Computed values

Formula & Symmetry & Case & Method & Polycrystalline longitudinal sound velocity [km/s] & Aggregate shear-wave velocity V$_{S}$ [km/s] & θ$_{D}$ from the mean sound velocity [K] & measured \\
\hline
rock-salt SrTe & Fm-3m & - & PBEsol & 3.622 & 2.101 & 209.8 & - \\
Al$_{2}$NP & Pmc2$_{1}$, #26 & - & PBEsol & 8.738 & 4.782 & 647.8 & - \\
ordered Sc$_{0.5}$Al$_{0.5}$N & R3m, #160 & +1% uniaxial strain along [1-100] & PBEsol & 8.460 & 4.128 & 596.8 & - \\
zincblende zinc(II) oxide & - & - & PET-OMAD-S (machine-learned potential) & 5.824 & 2.593 & 382.7 & ZnO (P63mc): longitudinal speed of sound = 6.37 km/s (303 K), transverse speed of sound = 2.945 km/s (300 K); ZnO (wurtzite, P63mc): Debye temperature = 416 K (calorimetric, low-temperature limit) \\
PdIn & Pm-3m & - & PET-OMAD-S (machine-learned potential) & 4.029 & 1.825 & 237.6 & - \\
antiperovskite La3AlN & Pm-3m & - & MACE-MPA-0 (machine-learned potential) & 4.340 & 2.430 & 272.2 & - \\
potassium telluride & Fm$\bar{3}$m, #225 & - & PBEsol & 3.030 & 1.648 & 154.7 & - \\
antifluorite magnesium silicide & - & - & PBEsol & 7.666 & 4.796 & 569.3 & Debye temperature = 450 K (300 K) \\
zincblende indium(III) phosphide & - & -1% uniaxial strain along [111] & PBEsol & 4.822 & 2.592 & 293.9 & unstrained InP (F-43m): longitudinal speed of sound = 5.13 km/s, transverse speed of sound = 3.08 km/s, Debye temperature = 425 K \\
PtCuAg & F$\bar{4}$3m, #216 & - & PET-OMat-S (machine-learned potential) & 3.511 & 1.334 & 175.1 & - \\
rocksalt lead(II) selenide & - & - & r2SCAN & 3.388 & 1.916 & 205.8 & longitudinal speed of sound = 3200 m/s (300 K, ultrasonic pulse-echo), transverse speed of sound = 1760 m/s (NaCl type), Debye temperature = 138 K (200 K, calorimetric) \\
ordered Mg$_{0.5}$Zn$_{0.5}$Se & P3m1, #156 & -0.5% biaxial strain in the (0001) plane & PBEsol & 4.377 & 2.105 & 244.1 & - \\
wurtzite silicon carbide & - & -1.6% biaxial strain in the (11-20) plane & PBEsol & 12.25 & 7.539 & 1147 & unstrained SiC (3C, F-43m): Debye temperature = 1200 K (quoted as acoustic-phonon Debye temperature, approximate); unstrained SiC (phase not stated): longitudinal speed of sound = 12000 m/s (ceramic, sintered), transverse speed of sound = 7.27 km/s (approximate) \\
antifluorite Rb2S & Fm-3m & - & PET-OMAD-S (machine-learned potential) & 3.121 & 1.569 & 156.3 & - \\
ZrP & Fm-3m & - & PET-OMAD-S (machine-learned potential) & 6.197 & 3.234 & 411.6 & - \\
CaB6 & Pm-3m & - & PBE & 10.38 & 5.900 & 900.6 & Debye temperature = 700 K (diffraction, x-ray) \\
lead(II) fluoride & Fm$\bar{3}$m, #225 & - & PET-OMAD-S (machine-learned potential) & 3.425 & 1.551 & 202.1 & longitudinal speed of sound = 3.407 km/s (fluorite, single crystal, 298 K, Hill average of single-crystal constants, resonance), transverse speed of sound = 1.7 km/s (fluorite, single crystal, 298 K, Hill average of single-crystal constants, resonance), Debye temperature = 219 K (cubic) \\
ruthenium ditelluride & Pa$\bar{3}$, #205 & - & PBEsol & 5.165 & 3.042 & 360.4 & - \\
HgBa & Pm$\bar{3}$m, #221 & - & PET-OMAD-S (machine-learned potential) & 2.357 & 1.312 & 133.8 & - \\
CuPt-ordered Ga$_{0.5}$Al$_{0.5}$As & - & - & PBEsol & 5.286 & 3.029 & 353.4 & - \\
cubic zinc(II) selenide & - & -2.4% uniaxial strain along [001] & PBEsol & 4.423 & 2.300 & 272.7 & unstrained ZnSe (F-43m): longitudinal speed of sound = 4.27 km/s (298 K), transverse speed of sound = 2.46 km/s; unstrained ZnSe (cubic, F-43m): Debye temperature = 270 K (single crystal) \\
NiTiGe half-Heusler & - & - & PET-OMat-S (machine-learned potential) & 6.170 & 3.457 & 463.2 & - \\
In2AlP3 & Imm2 & - & PBEsol & 5.442 & 2.978 & 344.7 & - \\
TiSiC$_{2}$ & R3m, #160 & +2% uniaxial strain along [1-100] & PBEsol & 8.755 & 4.361 & 641.7 & - \\
NaCl-type strontium sulphide & - & - & PBEsol & 5.168 & 3.049 & 336.6 & - \\
NaH & Fm-3m & - & PBEsol & 5.951 & 3.752 & 513.2 & - \\
zinc-blende ZnS & F-43m & +1.6% biaxial strain in the (001) plane & PBEsol & 5.398 & 2.871 & 355.6 & unstrained ZnS (F-43m): Debye temperature = 339 K (calorimetric, low-temperature heat capacity); unstrained ZnS (sphalerite, F-43m): transverse speed of sound = 2.56 km/s (mean value for mineral); unstrained ZnS (β, F-43m): longitudinal speed of sound = 5.51 km/s \\
TiWN & Pmn2$_{1}$, #31 & - & r2SCAN & 6.539 & 3.628 & 525.5 & - \\
Pb$_{2}$Si & Fm$\bar{3}$m, #225 & - & PET-OMAD-S (machine-learned potential) & 2.423 & 0.797 & 88.52 & - \\
c-silicon & - & - & LDA & 8.739 & 5.166 & 631.0 & longitudinal speed of sound = 8.4 km/s (298 K), transverse speed of sound = 5.34 km/s, Debye temperature = 650 K (diamond, 0 K) \\
ordered AlSb$_{0.75}$P$_{0.25}$ & P$\bar{4}$3m, #215 & - & PET-OMAD-S (machine-learned potential) & 4.969 & 2.747 & 304.9 & - \\
GaB$_{3}$P$_{4}$ & P$\bar{4}$3m, #215 & - & PET-OMAD-S (machine-learned potential) & 8.700 & 5.245 & 725.6 & - \\